Simulation summary

We ran DFT-PBE on chalcopyrite ZnGeAs2 (space group I-42d) and found that its K0 is 59 GPa. We ran r²SCANh on rock-salt quicklime and found that its volume is 13.7 Å3/atom. As measured, it has a volume of 13.95 Å³/atom (298 K, diffraction).